Benchmark for Li2PbGeS4 (I-42m)

Lattice constant c: calculated: AM05 7.751 Å; PBE0 7.849 Å; rev-vdW-DF2 7.832 Å; GGA-PBEsol 7.677 Å; HSEsol 7.67 Å; r²SCAN+D4 7.814 Å; optB88-vdW 7.924 Å; GGA-PBE 7.986 Å; PBE+D3 7.732 Å; DFT-LDA 7.593 Å; r²SCAN 7.871 Å; r²SCAN0 7.82 Å; LAK 8.245 Å; HSE 7.867 Å | lab: 7.76 Å (tetragonal, 173 K)
Density: calculated: r²SCAN+rVV10 4.25 g/cm³; r²SCANh 4.21 g/cm³; r²SCAN 4.18 g/cm³; HSE06+D3 4.46 g/cm³; GGA-PBEsol 4.323 g/cm³; GGA-PBE 4.1 g/cm³; optB86b-vdW 4.22 g/cm³; HSE 4.207 g/cm³ | lab: 4.244 g/cm³ (tetragonal, 173 K, calculated from X-ray cell)
Band gap: calculated: BLYP 1.90 eV; HSE06, on the r²SCAN structure 3.05 eV; PBEsol+SOC 1.48 eV; RPBE 2.21 eV; DFT-LDA 2.05 eV; evGW0 3.65 eV; HSE06 with spin-orbit coupling 2.14 eV; GGA-PBEsol 2.14 eV; DD-r²SCANH with spin-orbit coupling 2.48 eV; mBJ 3.03 eV; LAK 2.84 eV; r²SCAN 2.64 eV; DD-r²SCANH with spin-orbit coupling, on the r²SCAN structure 2.48 eV; BEEF-vdW 2.27 eV | lab: 2.41 eV
Lattice constant a: calculated: r²SCAN 6.518 Å; r²SCAN+D4 6.502 Å; r²SCAN+D3 6.491 Å; HSE 6.509 Å; optB86b-vdW 6.526 Å; PBE+D3 6.474 Å; DFT-LDA 6.421 Å; GGA-PBEsol 6.498 Å; r²SCANh 6.517 Å; vdW-DF-cx 6.533 Å; BEEF-vdW 6.528 Å; PBE0 6.512 Å; GGA-PBE 6.54 Å; AM05 6.518 Å | lab: 6.522 Å